Computed values

[optB88-vdW] rhombohedral GeMgTe2 (R-3m): computed lowest direct band-gap energy E_dir = 1.306 eV
[evGW@r2SCAN] BaSbO3 (R-3), -1.5% biaxial strain in the (11-20) plane: computed lowest direct band-gap energy E_dir = 3.169 eV; vs experiment: unstrained BaSbO3 (breathing-distorted cubic perovskite, Fm-3m): smallest direct gap 2.54 eV (powder, 300 K, diffuse reflectance spectroscopy)
[HSE06] orthorhombic Mg3S2Se (Immm): computed lowest direct band-gap energy E_dir = 3.248 eV
[r2SCAN0] In2AlAs2Sb (I-4m2): computed lowest direct band-gap energy E_dir = 1.587 eV
[DSH] monoclinic aluminum tantalate (AlTaO4) (C2/m), same cell size and shape as GaTaO4: computed lowest direct band-gap energy E_dir = 7.622 eV
[HSE06] tetragonal As2HfNiSr (I-4m2): computed lowest direct band-gap energy E_dir = 0.725 eV, hole effective mass (harmonic mean over directions) = 0.436 m_e
[revM06] SrPbN2 (I-42d): computed lowest direct band-gap energy E_dir = 2.654 eV
[HSE06] trigonal Cd7MgSSe7 (P3m1), -1.5% (0001) biaxial strain: computed lowest direct band-gap energy E_dir = 1.648 eV, strain energy = 3.463 meV atom⁻¹, average in-plane stress (tensile positive) = -1.324 GPa
[HSE06] KZnAs (P-6m2): computed lowest direct band-gap energy E_dir = 1.091 eV
[mBJ] 2H-tungsten ditelluride: computed lowest direct band-gap energy E_dir = 1.032 eV
[HSE12] cubic platinum ditelluride (PtTe2) (Fd-3m): computed lowest direct band-gap energy E_dir = 1.127 eV; vs experiment: PtTe2 (1T monolayer, P-3m1): band gap 0.51 eV (monolayer, film, scanning tunneling spectroscopy)
[r2SCAN0] tetragonal BiCuOSe (P4/nmm), +1.5% (001) biaxial strain (remark: doubtful): computed lowest direct band-gap energy E_dir = 2.083 eV
[evGW0@r2SCAN] monoclinic AgNaO2 (C2/c): computed lowest direct band-gap energy E_dir = 4.037 eV
[r2SCAN+D3(BJ)] orthorhombic calcium orthogermanate (Ca2GeO4) (Fddd): computed lowest direct band-gap energy E_dir = 4.438 eV
[HSE06] tetragonal AgCuIn2Se4 (I-4), strained +1.5% in shear between [001] and [100]: computed lowest direct band-gap energy E_dir = 0.839 eV, strain energy = 0.506 meV atom⁻¹, tangential stress = 0.405 GPa; vs experiment: AgCuIn2Se4 (alloy, I-42d): band gap 1.14 eV (film, optical absorption)
[LMBJ] CdZn2Te3 (C2221): computed lowest direct band-gap energy E_dir = 2.130 eV